We ran DFT-r2SCAN on thallium(I) orthovanadate (Tl3VO4) (P63, hexagonal) and found that its formation energy from the elements is -1.69 eV/atom.
We ran r2SCANh on cubic perovskite potassium tantalum oxide and found that its formation energy from the elements is -2.93 eV/atom. Experiment gives it a formation enthalpy of -1408 kJ/mol (perovskite, powder, calorimetry).
We ran DFT-HSE06 on Ni5Sb4O15 (P-3, trigonal) and found that its formation energy from the elements is -1.41 eV/atom.
We ran DFT-r2SCAN on antifluorite Rb2O (Fm-3m) and found that its formation energy from the elements is -1.06 eV/atom. Experiment gives it a formation enthalpy of -82.9 kcal/mol (298 K).
We ran DFT-r2SCAN on GaFe8 (R-3, rhombohedral) and found that its formation energy from the elements is -0.06 eV/atom.
We ran DFT-r2SCAN on lutetium orthoniobate (LuNbO4) (C2/m, monoclinic) and found that its formation energy from the elements is -3.33 eV/atom.
When ReTeS (F-43m, cubic) is calculated with r2SCAN+rVV10, the formation energy from the elements is -0.45 eV/atom.
We ran DFT-r2SCAN on Ca2Ta2O7 (Fd-3m) and found that its formation energy from the elements is -3.32 eV/atom.